Crystal, Symmetry, Case, Theory, Remark, Result, measured
4H-lead diiodide, -, -, HSE, -, computed largest energy gap near the Fermi level 2.985 eV; computed gap between the highest occupied and lowest unoccupied levels 2.985 eV, "PbI2 (P63mc): band gap 2.44 eV (nanostructure, 27 nm, band-edge photoluminescence peak wavelength)"
beta-indium sulphide, -, "In-site Ga (site 1 of 3), 1 in 16", vdW-DF2, -, computed largest energy gap near the Fermi level 0.810 eV; computed gap between the highest occupied and lowest unoccupied levels 0.810 eV, "undoped In2S3 (β, I41/amd): band gap 2.0 eV"
Mg3V2O8 (magnesium orthovanadate), No. 64, "vanadium-site Ti, 1 in 4", HSE, -, computed largest energy gap near the Fermi level 3.617 eV; computed gap between the highest occupied and lowest unoccupied levels 0.092 eV; net spin magnetization integrated over the cell 1 μ_B; largest atomic spin magnetic moment 0.363 μ_B, "undoped Mg3V2O8 (Cmce): optical gap 3.85 eV (fundamental absorption boundary, optical absorption)"
In2Rb4S5, No. 2, -, LDA, -, computed largest energy gap near the Fermi level 1.943 eV; computed gap between the highest occupied and lowest unoccupied levels 1.943 eV, -
Cd5ZnSe5Te, Pmm2, -, EV93, -, computed largest energy gap near the Fermi level 1.061 eV; computed gap between the highest occupied and lowest unoccupied levels 1.061 eV, -
Sr7H12Br2, No. 174, "neutral vacancy on the Br sublattice (15-fold site), 63-atom cell", DD-r2SCANH, -, computed largest energy gap near the Fermi level 2.741 eV; computed gap between the highest occupied and lowest unoccupied levels 2.055 eV; net spin magnetization integrated over the cell 1 μ_B; largest atomic spin magnetic moment 0.013 μ_B, -
Bi2Ge3O9, P63/m, -, DD-r2SCANH, -, computed largest energy gap near the Fermi level 5.747 eV; computed gap between the highest occupied and lowest unoccupied levels 5.747 eV, -
chalcopyrite cadmium tin diphosphide, -, -, GW (G0W0@r2SCAN), -, computed largest energy gap near the Fermi level 0.893 eV; computed gap between the highest occupied and lowest unoccupied levels 0.893 eV, "band gap 1.17 eV (chalcopyrite, 298 K, direct)"
delafossite copper(I) aluminate, No. 166, "Cu-site Pb, 25% Pb", vdW-DF, -, computed largest energy gap near the Fermi level 0.797 eV; computed gap between the highest occupied and lowest unoccupied levels 0.000 eV, -
Cd3PbSe2Te2, No. 6, "neutral Te-on-Pb antisite, 32-atom cell", HSE, -, computed largest energy gap near the Fermi level 1.327 eV; computed gap between the highest occupied and lowest unoccupied levels 1.327 eV, -
pseudobrookite magnesium dititanate, -, "O-site Se (next to 1 Mg and 3 Ti), 1 in 30", HISS, -, computed largest energy gap near the Fermi level 3.628 eV; computed gap between the highest occupied and lowest unoccupied levels 3.628 eV, "undoped MgTi2O5 (pseudobrookite, Cmcm): band gap 3.4 eV"
CoS2O6F2 (cobalt(II) fluorosulfate), No. 147, "neutral vacancy on the F sublattice, 33-atom cell", r2SCAN+rVV10, -, computed largest energy gap near the Fermi level 1.181 eV; computed gap between the highest occupied and lowest unoccupied levels 0.644 eV, -
Nb2S9, P-1, -, RS-DDH, -, computed largest energy gap near the Fermi level 2.150 eV; computed gap between the highest occupied and lowest unoccupied levels 2.150 eV, -
MnKF2Cl2, No. 12, "neutral vacancy on the F sublattice, 24-atom cell", GGA-PBEsol, not the ground state, computed largest energy gap near the Fermi level 0.419 eV; computed gap between the highest occupied and lowest unoccupied levels 0.419 eV, -
Al3Ga4P4As3, No. 160, -, PBEsol+D3(BJ), -, computed largest energy gap near the Fermi level 1.226 eV; computed gap between the highest occupied and lowest unoccupied levels 1.226 eV, -
PtNa2Te2, No. 36, "Te-site P (5-fold site), 1 in 12", DD-PBE0, -, computed largest energy gap near the Fermi level 0.667 eV; computed gap between the highest occupied and lowest unoccupied levels 0.667 eV; net spin magnetization integrated over the cell 1 μ_B; largest atomic spin magnetic moment 0.287 μ_B, -
chalcopyrite cadmium silicon diarsenide, -, -, HSE, -, computed largest energy gap near the Fermi level 1.508 eV; computed gap between the highest occupied and lowest unoccupied levels 1.508 eV, "band gap 1.55 eV (chalcopyrite, 298 K, direct)"
Sn4Ge2STe5, No. 156, "neutral vacancy on the Sn sublattice (site 1 of 4), 36-atom cell", r2SCAN+SOC, -, computed largest energy gap near the Fermi level 0.427 eV; computed gap between the highest occupied and lowest unoccupied levels 0.000 eV, -
SnSi7Ge8, Amm2, "neutral Sn-on-Si antisite (site 2 of 4), 32-atom cell", GW (G0W0@r2SCAN), -, computed largest energy gap near the Fermi level 0.760 eV; computed gap between the highest occupied and lowest unoccupied levels 0.760 eV, -
Ga4In4SSe7, No. 8, "Ga-site Cd (site 1 of 4), 1 in 8", HSE06+D3(BJ), -, computed largest energy gap near the Fermi level 1.043 eV; computed gap between the highest occupied and lowest unoccupied levels 0.000 eV, -
Bi2SrO4, No. 12, -, HISS, -, computed largest energy gap near the Fermi level 4.249 eV; computed gap between the highest occupied and lowest unoccupied levels 4.249 eV, -
Cd5S3Se2, C2, "Cu substituting for Cd (site 1 of 3), 1 in 15", M11, doubtful, computed largest energy gap near the Fermi level 5.734 eV, -
chalcopyrite CuBS2, -, "S-site Br, 1 in 16", sX-LDA, "doubtful: a hybrid seldom loses a moment, so this one has probably kept a false state from its start", computed largest energy gap near the Fermi level 1.728 eV; computed gap between the highest occupied and lowest unoccupied levels 0.000 eV; net spin magnetization integrated over the cell 0.000 μ_B; largest atomic spin magnetic moment 0.000 μ_B, "undoped CuBS2 (I-42d): band gap 3.61 eV (powder, UV-Vis diffuse reflectance)"
CdSbP, No. 5, "Sb-site Bi, 1 in 8", RS-DDH, -, computed largest energy gap near the Fermi level 0.486 eV; computed gap between the highest occupied and lowest unoccupied levels 0.486 eV, -
Sn4TiS9Se, No. 1, "neutral vacancy on the S sublattice (site 6 of 9), 30-atom cell", MS1, -, computed largest energy gap near the Fermi level 0.406 eV; computed gap between the highest occupied and lowest unoccupied levels 0.406 eV, -
wolframite-type ScTaO4, P2/c, "Nb substituting for Ta, 1 in 4", HSE, -, computed largest energy gap near the Fermi level 5.369 eV; computed gap between the highest occupied and lowest unoccupied levels 5.369 eV, -
LiBa2CuP2, P-6m2, "Cd substituting for Li, 1 in 4", HSE, -, computed largest energy gap near the Fermi level 0.499 eV, -
AlSeI, No. 12, -, HISS, -, computed largest energy gap near the Fermi level 3.104 eV; computed gap between the highest occupied and lowest unoccupied levels 3.104 eV, -
La2CaO4, No. 227, -, HISS, -, computed largest energy gap near the Fermi level 5.943 eV; computed gap between the highest occupied and lowest unoccupied levels 5.943 eV, -
chalcopyrite cadmium germanium diarsenide, -, "As-site Te, 1 in 16", AM05, "doubtful: the k-points may have missed a band edge, or a crossing of bands", computed largest energy gap near the Fermi level 0.209 eV, undoped CdGeAs2 (I-42d): band gap 0.57 eV
alpha-trizinc diphosphide, No. 137, "Zn-site Te (site 2 of 3), 1 in 24", r2SCAN+rVV10, -, computed largest energy gap near the Fermi level 0.298 eV; computed gap between the highest occupied and lowest unoccupied levels 0.298 eV, "undoped Zn3P2 (tetragonal, P42/nmc): band gap 1.5 eV (direct)"
ZrAgYS4, No. 74, "S-site Bi (next to 1 Ag, 2 Y and 1 Zr), 1 in 16", DD-PBE0, -, computed largest energy gap near the Fermi level 0.413 eV; computed gap between the highest occupied and lowest unoccupied levels 0.000 eV, -